Task: estimate the r2SCAN result for CuMg4Ni [P6222, #180].
Answer: permittivity at 633 nm (ε1) -19 and permittivity at 633 nm (ε2) 21

Task: estimate the r2SCAN result for Cu3GeS4 [Pmn21, #31].
Answer: volume 18.0 Å³ per atom
Experimentally, Cu3GeS4 (C2/c) has a volume of 28.57 Å³/atom (296 K, diffraction).

Q: What does r2SCAN+rVV10 give for C8H16N2S4 [P21/c, #14]?
A: The mean Bader basin volume (C) is 8.9 Å³, the mean Bader basin volume (H) is 6.2 Å³, the mean Bader basin volume (N) is 10.6 Å³ and the mean Bader basin volume (S) is 26.5 Å³.

Q: What does r2SCAN give for As2GaPd8 [Immm, #71]?
A: The mean interband ε2 from 800 to 2500 nm is 38.